First-principles data

Compound; Space group; System; measured; Method; Remark; Top optical phonon [cm-1]
InB5Sb6; P3m1; -; -; DFT (PBEsol); without LO-TO splitting; 610
intermetallic NiIn2; Fm-3m; -; -; HISS; without LO-TO splitting; 184
Ge2SeS2; Cc; -; -; DFT (PBEsol); without LO-TO splitting; 401
TiSiO4; Cmmm; -; -; r2SCAN meta-GGA; without LO-TO splitting; 874
B3N2P; I-4m2; -; -; PET-OMat-S (machine-learned potential); without LO-TO splitting; 967
BeCd2Hg2Se5; I-4m2; -; -; r2SCAN meta-GGA; without LO-TO splitting; 453
GaY2BP4; Pm; -; -; r2SCAN meta-GGA; without LO-TO splitting; 687
MgCd2Hg2Te5 (magnesium cadmium mercury telluride); R3m; +2% equibiaxial strain in (0001); -; r2SCAN meta-GGA; without LO-TO splitting; 252
LaFe2Si2; I4/mmm; -; -; WC; without LO-TO splitting; 423
defect chalcopyrite CdGa2Te4; I-4; -; highest zone-centre phonon 234 cm⁻¹ (Raman scattering); DFT (PBEsol); without LO-TO splitting; 214
HfTiSnO6 (hafnium titanium tin oxide); P312; at 4.5 GPa; -; r2SCAN meta-GGA; without LO-TO splitting; 752
intermetallic Pd2CuSn4; R-3m; -; -; MACE-MPA-0 (machine-learned potential); without LO-TO splitting; 191
CsRbLi2Te2 (cesium rubidium lithium telluride); P4mm; -; -; HSE06 hybrid DFT; without LO-TO splitting; 313
Sr2ScNbO6 (strontium scandium niobium oxide); Fm-3m; -; -; r2SCAN meta-GGA; without LO-TO splitting; 860
fluorite CdF2; Fm-3m; -; highest zone-centre phonon 315 cm⁻¹ (300 K, Raman scattering); r2SCAN meta-GGA; without LO-TO splitting; 314
RuPSe; P21/c; -; -; optPBE-vdW; without LO-TO splitting; 365
wurtzite ZnSe; -; at 3 GPa; ZnSe (zinc blende, F-43m) at ambient pressure: highest zone-centre phonon 205 cm⁻¹ (powder, 300 K, Raman scattering); PET-OMAD-S (machine-learned potential); without LO-TO splitting; 230
Hf2SnC MAX phase; -; -; -; SevenNet-0 (machine-learned potential); without LO-TO splitting; 445
Hf2ZrSiO8; I-42m; -; -; DFT (PBEsol); without LO-TO splitting; 837
β-MoSi2; P6222; +2.4% biaxial strain in the (10-10) plane; unstrained MoSi2 (I4/mmm): highest zone-centre phonon 440 cm⁻¹ (Raman scattering); r2SCAN meta-GGA; without LO-TO splitting; 397
ThCr2Si2-type LaCo2P2; I4/mmm; at 4 GPa; LaCo2P2 (I4/mmm) at ambient pressure: highest zone-centre phonon 347.6 cm⁻¹ (single crystal, Raman); MACE-MPA-0 (machine-learned potential); without LO-TO splitting; 351
TiSn2O6 (titanium tin oxide); P-31m; -; -; vdW-DF3-opt1; without LO-TO splitting; 697
MnZnSn2O6 (manganese zinc tin oxide); R3; -; -; rigid-ion Morse (force field); without LO-TO splitting; 744
intermetallic ScTiRe4; F-43m; -; -; PET-OMat-S (machine-learned potential); without LO-TO splitting; 270
intermetallic ZrRh2Li; P4/mmm; -; -; SOGGA11; without LO-TO splitting; 517
CdGaAsSe; R3m; -; -; r2SCAN meta-GGA; without LO-TO splitting; 245
LaBrClI; Pm; +3.38% shear strain between [100] and [010]; -; SevenNet-l3i5 (machine-learned potential); without LO-TO splitting; 196
La4S2TeSeH4; C2/m; -; -; r2SCAN meta-GGA; without LO-TO splitting; 1061
AlInSi2S6; Cm; -1.2% uniaxial deformation along [100]; -; MACE-MPA-0+D3(BJ) (machine-learned potential); without LO-TO splitting; 500
CaAg2SnSe4 (calcium silver tin selenide); I-4; -; -; PET-MAD-S 1.6 (machine-learned potential); without LO-TO splitting; 225
Ti2Ag; I4/mmm; -; -; HSE12s; without LO-TO splitting; 315
BAl6Sb6As; R3m; -; -; DFT (PBEsol); without LO-TO splitting; 536